crystal; space group; case; theory; remark; K0 [GPa]; expt.
ordered AlP0.6Sb0.4; R3m, No. 160; -; PET-MAD-S 1.6 (machine-learned potential); -; 65; -
tin(IV) sulfide; Fd-3m, No. 227; -; PET-OMAD-S+D3(BJ) (machine-learned potential); -; 46; SnS2 (P-3m1): bulk modulus = 27.9 GPa
beta-nickel hydride; -; -; AM05; -; 219; bulk modulus = 191 GPa (gamma2, fcc metal lattice with octahedral H (rocksalt), powder, 300 K, x-ray diffraction equation of state)
B4 magnesia; -; -; DFT-PBE; -; 115; MgO (Fm-3m): bulk modulus = 163 GPa (300 K, adiabatic)
CoSn; Pm-3m, No. 221; -; DFT-PBEsol; -; 138; -
ordered Ga0.625Al0.375Se; P3m1, No. 156; -; MACE-MPA-0+D3(BJ) (machine-learned potential); -; 37; -
W2TiRuO8; Pm, No. 6; -; PET-OMAD-S (machine-learned potential); -; 233; -
TiMoN; R3m, No. 160; -; SevenNet-0 (machine-learned potential); -; 261; -
MgHgS2; P4/mmm; -; DFT-PBEsol; -; 81; -
Cd2AsBr; P3m1, No. 156; -; r2SCAN+rVV10; doubtful: the cell is unstable against strain in DFT; 33; -
ordered Sc0.5In0.5N; R3m, No. 160; -; PET-OMat-S+D3(BJ) (machine-learned potential); -; 133; -
ruthenium metal; Fm-3m, No. 225; -; DFT-PBE; -; 307; Ru (P63/mmc): bulk modulus = 320.8 GPa (298 K, isothermal)
Se; P3121; -; r2SCAN+D4; doubtful: it relaxed to a cell whose proportions differ from the given one's by over 8%; 18; bulk modulus = 9.1 GPa (hexagonal, 298 K)
ordered Sc0.8Ga0.2N; Immm, No. 71; lattice parameters set to Sc4InN5 values; DFT-PBEsol; -; 168; -
B2 CoTi; Pm-3m, No. 221; -; DFT (LDA); doubtful; 211; bulk modulus = 154 GPa
ordered In0.5Al1.5AsN; C2, No. 5; -; PET-OMAD-S+D3(BJ) (machine-learned potential); -; 115; -